We ran r2SCAN on tetragonal AcAgOSe in #129 (+1.5% biaxial strain parallel to (110)) and found that its calculated E<sub>g</sub>^dir is 1.431 eV.

We ran mBEEF on tetragonal Ag<sub>2</sub>CdZrS<sub>4</sub> in #121 (biaxially strained by -1.5% in the (100) plane, cell otherwise fixed) and found that its calculated E<sub>g</sub>^dir is 1.859 eV.

When unstrained ZnTiO3 (R-3) is measured, the band gap is 3.1 eV. We ran HSE06 on ilmenite-type ZnTiO<sub>3</sub> (+2.4% biaxial strain parallel to (0001)) and found that its calculated E<sub>g</sub>^dir is 4.737 eV.

When Cu2ZnSiS2Se2 in Fmm2 (-2% biaxial strain in the (001) plane) is calculated with HSE06, the calculated E<sub>g</sub>^dir is 2.093 eV, the energy difference ΔE with respect to the unstrained lattice is 4.897 meV atom⁻¹ and the half-trace of the in-plane stress tensor (compression negative) is -2.023 GPa.

When monoclinic CoAsO<sub>4</sub> in #12 (biaxially strained by +2.4% in the (100) plane, cell otherwise fixed) is calculated with r²SCAN+D3(BJ), the calculated E<sub>g</sub>^dir is 1.859 eV.

When tetragonal LaBi<sub>2</sub>O<sub>4</sub>Br in #123 (uniaxial strain ∥ [100]: -0.8%) is calculated with DD-r²SCANH, the calculated E<sub>g</sub>^dir is 3.407 eV.

We ran PBEsol on PbSi5 in C2/m (+2.4% biaxial strain in the (001) plane, other dimensions held) (remark: doubtful: the gap is so narrow that the bands may be crossed or inverted) and found that its calculated E<sub>g</sub>^dir is 0.055 eV.

When Cs2SnCl2I2 (I4/mmm) is measured, the optical gap is 2.62 eV. We ran HISS+SOC on tetragonal Cs<sub>2</sub>SnCl<sub>2</sub>I<sub>2</sub> in #139 and found that its calculated E<sub>g</sub>^dir is 2.108 eV, its harmonic mean of the directional hole effective masses is 0.288 mₑ, its Voigt–Reuss–Hill shear modulus is 6.38 GPa, its Hill Young's modulus E<sub>H</sub> is 16.67 GPa, its C<sub>11</sub> is 36.15 GPa and its C<sub>12</sub> is 9.37 GPa.

When monoclinic SrBiS<sub>2</sub>Cl in #12 is calculated with GW (G0W0@r²SCAN), the calculated E<sub>g</sub>^dir is 3.240 eV.

We ran PBE0 on tetragonal SnSi<sub>7</sub> in #121 (under an applied pressure of 2 GPa) and found that its calculated E<sub>g</sub>^dir is 1.764 eV.

When monoclinic AgRbBi<sub>2</sub>S<sub>4</sub> in #5 is calculated with HSE06, the calculated E<sub>g</sub>^dir is 2.007 eV.

When trigonal Cd<sub>4</sub>Pb<sub>2</sub>SSe<sub>5</sub> in #156 is calculated with PBE0+SOC, the calculated E<sub>g</sub>^dir is 2.235 eV.

When monoclinic La<sub>2</sub>B<sub>2</sub>O<sub>4</sub>SeS in #8 is calculated with HSE06, the calculated E<sub>g</sub>^dir is 4.011 eV.

In the lab, NaSbTe2 (alloy, Fm-3m) shows a band gap of 0.47 eV. When rhombohedral NaSbTe<sub>2</sub> in #160 is calculated with MS2, the calculated E<sub>g</sub>^dir is 1.157 eV.

When cubic MgTiIr<sub>2</sub> in #225 is calculated with HSE06, the calculated E<sub>g</sub>^dir is 0.575 eV.

When rhombohedral LaAuO<sub>2</sub> in #166 is calculated with HSE06, the calculated E<sub>g</sub>^dir is 3.897 eV.

When Cs2TiCl6 in P-3m1 is calculated with r²SCAN+SOC, the calculated E<sub>g</sub>^dir is 2.551 eV.

We ran r2SCAN on rhombohedral CaB<sub>2</sub>SiO<sub>6</sub> in #148 (+2% biaxial strain parallel to (11-20)) and found that its calculated E<sub>g</sub>^dir is 6.759 eV.

When monoclinic MgCd<sub>2</sub>ZnSO<sub>3</sub> in #6 (uniaxial strain ∥ [010]: +0.8%) is calculated with HSE06, the calculated E<sub>g</sub>^dir is 1.763 eV, the energy difference ΔE with respect to the unstrained lattice is 0.279 meV atom⁻¹ and the uniaxial stress (+ tensile, − compressive) is 0.705 GPa.

We ran r2SCAN on rhombohedral CdGaSbTe in #160 (+2.25% biaxial strain parallel to (0001)) (remark: doubtful: the gap is so narrow that the bands may be crossed or inverted) and found that its calculated E<sub>g</sub>^dir is 0.041 eV.

We ran DD-RSH-CAM on BaCdOSe in P63mc (on the lattice of BaCdOS) and found that its calculated E<sub>g</sub>^dir is 3.357 eV.

When double perovskite MgLa<sub>2</sub>GeO<sub>6</sub> is calculated with mTASK, the calculated E<sub>g</sub>^dir is 6.196 eV.

We ran HISS on monoclinic InGa<sub>3</sub>As<sub>2</sub>SbP in #6 and found that its calculated E<sub>g</sub>^dir is 0.603 eV.

Experiment gives unstrained CdTe (zinc blende, F-43m) a band gap of 1.5 eV. When cubic CdTe (uniaxial strain ∥ [110]: -0.8%) is calculated with PBEsol, the calculated E<sub>g</sub>^dir is 0.619 eV.

When tetragonal NaAlO<sub>2</sub> in #122 (in the NaGaO<sub>2</sub> lattice) is calculated with r2SCAN, the calculated E<sub>g</sub>^dir is 4.647 eV.

We ran HSE06 on Zn2GeSiN4 in I-42m (-1% uniaxial strain along [001]) and found that its calculated E<sub>g</sub>^dir is 3.314 eV.

When rhombohedral Ga<sub>3</sub>Al<sub>4</sub>N<sub>7</sub> in #160 is calculated with HISS+SOC, the calculated E<sub>g</sub>^dir is 4.841 eV.

When monoclinic SrScS<sub>2</sub>Cl in #12 is calculated with r²SCAN+SOC, the calculated E<sub>g</sub>^dir is 2.679 eV.

When orthorhombic OsTeSe in #31 (in the FeTeSe lattice) is calculated with WC, the calculated E<sub>g</sub>^dir is 0.942 eV.

When In3GaAlAs5 in Cm (on the lattice of In3GaAlP5) is calculated with PBE0, the calculated E<sub>g</sub>^dir is 2.211 eV.

When orthorhombic NH<sub>4</sub>At in #44 (+2% biaxial strain parallel to (001)) is calculated with N12, the calculated E<sub>g</sub>^dir is 2.987 eV.

We ran HSEsol on tetragonal ScInAl<sub>2</sub>N<sub>4</sub> in #115 (+1.6% biaxial strain parallel to (001)) and found that its calculated E<sub>g</sub>^dir is 3.159 eV.